Computed values

Calculations on tetragonal scandium aluminum nitride (ScAlN$_2$) in P4/nmm, no. 129 with PET-OMat-S (machine-learned potential) yield a ΔE$_f$ of -1.53 eV atom⁻¹.

Calculations on rhombohedral Ag$_2$CaGeCl$_6$ in R3, no. 146 with MACE-MPA-0 (machine-learned potential) (remark: without LO-TO splitting) yield a highest-frequency Γ mode without LO–TO splitting of 225 cm^-1.

Calculations on Sn2STe in R-3m (at 2 GPa) with r2SCAN+rVV10 yield a calculated E$_{gap}$ of 0.00 eV.

With r2SCAN meta-GGA, we obtain for AlN in R3m (-0.8% uniaxial strain along [0001]) (remark: without LO-TO splitting) a highest-frequency Γ mode without LO–TO splitting of 884 cm^-1. Experiment gives AlN (F-43m) a highest zone-centre phonon of 646 cm⁻¹ (film, infrared spectroscopic ellipsometry).

With r2SCAN meta-GGA, we obtain for monoclinic Be$_3$Zn$_3$TeSe$_5$ in Cm, no. 8 a V/N of 20.9 Å3/atom.

Calculations on cubic W (wolfram) in Im$\bar{3}$m, no. 229 (+1.5% [110] uniaxial strain) with OFR2 yield a mean density of states in a window of roughly ±0.2 eV centred on E$_F$ of 0.443 states/eV per atom, an average v$_F$ of 8.142 10⁵ m/s, a direction-averaged ω$_p$ of 7.530 eV, a direction-averaged ρλ of 8.462 10⁻¹⁶ Ω m², a strain energy per atom of 3.940 meV atom⁻¹ and a uniaxial stress (tension positive) of 5.470 GPa. Experimentally, W (Im-3m) has a product of resistivity and mean free path of 10.1 10⁻¹⁶ Ω m² (film, by Fuchs' model, Fuchs-Sondheimer fit of resistivity against thickness). Experimentally, unstrained W (Im-3m) has a plasma energy of 7 eV (infrared surface-wave interferometry).

With DFT (PBEsol), we obtain for MgS in P42/mnm (-2% biaxial strain in the (110) plane) a V/N of 23.1 Å3/atom. As measured, unstrained MgS (Fm-3m) has a volume of 17.61 Å³/atom (diffraction).

With HSEsol, we obtain for BaCu3 in R-3m a mean density of states in a window of roughly ±0.2 eV centred on E$_F$ of 0.333 states/eV per atom.